Simulation summary

LaYO3 [P-3m1], (11-20) surface, 3.8 Å film by r2SCAN → valence band maximum below the vacuum level 4.45 eV
orthorhombic perovskite barium zirconium sulfide, (100) face, film 14.2 angstroms in thickness by HSE06@PBE → calculated energy gap 2.35 eV; vs experimental value: bulk BaZrS3 (orthorhombic perovskite, Pnma): band gap = 1.96 eV (single crystal, 80 K, photoluminescence)